First-principles data

Compound & Symmetry & System & Theory & Cell volume per atom [Å3/atom] & expt. \\
\hline
indium monophosphide (InP) & - & P = 6 GPa & DFT (LDA) & 23.0 & InP (F-43m) at ambient pressure: volume 25.27 Å³/atom (diffraction) \\
cubic Ag3Ir & Pm-3m & - & DFT (PBEsol) & 15.8 & - \\
elemental silicon (Si) & - & - & Tersoff (force field) & 20.0 & volume 20.02 Å³/atom (298 K, diffraction) \\
AuCu3-type YSn3 & Pm-3m & - & revPBE & 27.2 & - \\
cubic vanadium metal (V) & Im-3m & - & DFT (PBEsol) & 13.0 & volume 13.83 Å³/atom (diffraction) \\
rhombohedral ordered Sc0.5In0.5N & R3m & +0.75% [11-20] uniaxial strain & DFT (PBEsol) & 14.8 & - \\
platinum (Pt) & - & - & DFT (PBE) & 15.6 & volume 15.09 Å³/atom (diffraction) \\
SrAs2O6 & P-31m & - & PET-OMAD-S (machine-learned potential) & 12.7 & - \\
tetragonal Pt3Ga & I4/mcm & - & DFT (r2SCAN) & 15.0 & Pt3Ga (P4/mbm): volume 14.76 Å³/atom (diffraction) \\
rutile zinc(II) fluoride & P42/mnm & - & PET-OMAD-S (machine-learned potential) & 11.6 & volume 11.56 Å³/atom (diffraction) \\
Cu3Au-type Pt3Pb & - & - & DFT (LDA) & 16.6 & volume 16.71 Å³/atom (diffraction) \\
tetragonal dilithium cyanamide (Li2CN2) & I4/mmm & - & DFT (r2SCAN) & 11.6 & volume 11.78 Å³/atom (diffraction) \\
hexagonal ScP2 & P6/mmm & - & PET-MAD-S 1.6 (machine-learned potential) & 16.3 & - \\
NiAs-type titanium monosulphide & - & - & PET-OMAD-S (machine-learned potential) & 14.3 & volume 15.18 Å³/atom (diffraction) \\
WC-type niobium(III) nitride & - & P = 4.5 GPa & AM05 & 10.5 & NbN (P-6m2) at ambient pressure: volume 10.44 Å³/atom (diffraction) \\
gallium monoarsenide (GaAs) & - & P = 3 GPa & PET-OMat-S (machine-learned potential) & 22.8 & GaAs (F-43m) at ambient pressure: volume 22.59 Å³/atom (diffraction) \\
B2 ScAg & - & P = 2.5 GPa & DFT (PBEsol) & 18.9 & ScAg (Pm-3m) at ambient pressure: volume 19.86 Å³/atom (diffraction) \\
LiTiO2 & I41/amd & - & DFT (PBE) & 8.9 & - \\
B1 zirconium(IV) carbide & - & - & rev-vdW-DF2 & 12.9 & volume 12.98 Å³/atom (298 K, diffraction) \\
beta-elemental tin & I41/amd & P = 1 GPa & MACE-MPA-0 (machine-learned potential) & 27.8 & Sn (I41/amd) at ambient pressure: volume 27.06 Å³/atom (298 K, diffraction) \\
TiSi3C4 & P-4m2 & -2% biaxial strain in the (001) plane & DFT (PBE) & 10.9 & - \\
D019 Ti3Sn & P63/mmc & - & DFT (r2SCAN) & 17.8 & - \\
orthorhombic LuNiC2 & Amm2 & - & DFT (PBE) & 11.7 & - \\
rhombohedral AlBAs2 & R3m & ε_biax = -0.75% in the (0001) plane & DFT (PBE) & 18.5 & - \\